Simulation summary

DFT (PBE) predicts that orthorhombic KAuO2 (potassium gold oxide) (Cmcm, no. 63) ([001] axis strained uniaxially by -1%) has a calculated smallest direct gap of 1.915 eV.
SevenNet-0 (machine-learned potential) gives tetragonal PbMnSe2 (lead manganese selenide) (I4_1/amd, no. 141) a shear modulus (Hill average) of 25.98 GPa, a Young's modulus (Hill average) of 69.02 GPa, a Poisson's ratio (Hill average) of 0.329, a longitudinal speed of sound in a polycrystal of 3.800 km/s, a transverse speed of sound in a polycrystal of 1.920 km/s and an elastic Debye temperature of 219.9 K.
DFT (PBEsol) predicts that rocksalt CrN (Fm-3m, no. 225) (remark: not the ground state) has a density of states within about 0.2 eV of the Fermi level of 1.221 states/eV per atom, a mean Fermi velocity of 2.384 10⁵ m/s, a spin polarisation near the Fermi level of 59.90 %, a shear modulus (Hill average) of 93.01 GPa, a Young's modulus (Hill average) of 243.1 GPa and an elastic constant C11 of 438.2 GPa. In experiments on it, the Young's modulus is 400 GPa (B1-NaCl). In experiments on CrN (Fm-3m), the C11 is 540 GPa (film, X-ray diffraction strain analysis of a polycrystalline coating).
PBE0 predicts that brookite (TiO2) (-0.8% isotropic strain within the (010) plane) has a calculated band gap of 4.61 eV. Measurements on unstrained TiO2 (brookite, Pbca) find a band gap of 3.2 eV.
PET-MAD-S 1.6 (machine-learned potential) gives orthorhombic SnPb2S3 (tin lead sulfide) (Immm, no. 71) (+3% isotropic strain within the (001) plane) (remark: without LO-TO splitting) a top optical phonon of 205 cm-1.
DFT (PBE) predicts that Li2CuW2O8 (P-1) (+3% uniaxial strain along [100], other dimensions held) has a mean electron mass of 1.30 m_e.
HSE06@PBE gives tetragonal BaMoS4 (barium molybdenum sulfide) (I4_1/a, no. 88) ([001] axis strained uniaxially by -1%) a calculated band gap of 2.04 eV.
DFT (PBE) gives monoclinic InGa2Al3N6 (indium gallium aluminum nitride) (Cm, no. 8) (at 8 gigapascals) a mean electron mass of 0.23 m_e.
DFT (r2SCAN) predicts that monoclinic HfSnS3O (Cm, no. 8) ([010] axis strained uniaxially by +2.4%) has a lattice constant a of 8.097 Å, a lattice constant b of 8.681 Å, a lattice constant c of 7.250 Å, a density of 5.354 g/cm³, a mean distance to the nearest neighbour of 2.240 Å and a shortest distance from Hf to its first shell of neighbours of 1.917 Å.
WC predicts that monoclinic MnVSi2 (manganese vanadium silicide) (P2_1, no. 4) has a density of states within about 0.2 eV of the Fermi level of 0.805 states/eV per atom, a spin polarisation near the Fermi level of 2.26 % and a largest spin moment on one atom of 0.625 μB.
r²SCAN+SOC gives orthorhombic Au4PbSiP4 (Amm2, no. 38) a density of states at the Fermi level of 0.256 states/eV per atom.
CHGNet 0.3.0 (machine-learned potential) predicts that hexagonal SiO2 (P6_222, no. 180) (at 9 gigapascals) has an enthalpy relative to the P3121 structure of 85.15 meV/atom.
DFT (r2SCAN) predicts that MnRuPd2 (Pmmm) (remark: not the ground state; doubtful) has a density of states within about 0.2 eV of the Fermi level of 0.866 states/eV per atom, a mean Fermi velocity of 3.327 10⁵ m/s, a spin polarisation near the Fermi level of 14.88 % and a largest spin moment on one atom of 4.057 μB.
PET-OMat-S (machine-learned potential) predicts that orthorhombic TiHf2NbSi4 (titanium hafnium niobium silicide) (Pmmm, no. 47) has a volume of 16.6 Å³/atom.
GW (G₀W₀@PBEsol) gives orthorhombic SrPbZr2O6 (strontium lead zirconium oxide) (Pmm2, no. 25) (-0.8% isotropic strain within the (010) plane) a calculated smallest direct gap of 4.446 eV.
rev-vdW-DF2 predicts that trigonal O (P3_221, no. 154) (remark: doubtful) has a mean electron mass of 2.84 m_e.
PET-OMat-S (machine-learned potential) predicts that NbSiCSn (Cm) (remark: without LO-TO splitting) has a top optical phonon of 755 cm-1.
rVV10 predicts that CdSb4Te7 (P-3m1) has a calculated band gap of 0.00 eV.
MACE-MPA-0 (machine-learned potential) predicts that monoclinic MgCd2CoO4 (magnesium cadmium cobalt oxide) (Cm, no. 8) ([001] axis strained uniaxially by -4.5%) has a volume of 14.4 Å³/atom.
DFT (PBEsol) gives cubic TiAs (titanium arsenide) (Fm-3m, no. 225) a density of states within about 0.2 eV of the Fermi level of 0.732 states/eV per atom, a mean Fermi velocity of 4.590 10⁵ m/s and an energy relative to the P63/mmc structure of 103.4 meV/atom.
DFT (PBEsol) gives γ-Fe2SiO4 (Fd-3m, no. 227) (constrained to the Pd2SiO4 lattice) a density of states within about 0.4 eV of the Fermi level of 0.471 states/eV per atom, a spin polarisation near the Fermi level of -99.98 % and a largest spin moment on one atom of 3.594 μB. In the lab, unstrained Fe2SiO4 (fayalite, Pnma) shows an ordered moment of 3.88 μB (for Fe, 10 K, M1 site, canted, neutron diffraction).
DFT (r2SCAN) predicts that cubic intermetallic Mg2TlGa (F-43m, no. 216) has an energy of formation of 0.11 eV/atom.
PET-OMAD-S (machine-learned potential) gives PbSn4Te5 (I4/mmm) an energy of formation of -0.31 eV/atom.
DFT (PBE) predicts that tetragonal GaNbO4 (gallium niobium oxide) (I-4m2, no. 119) has a hole mass (harmonic mean over directions) of 1.311 m_e.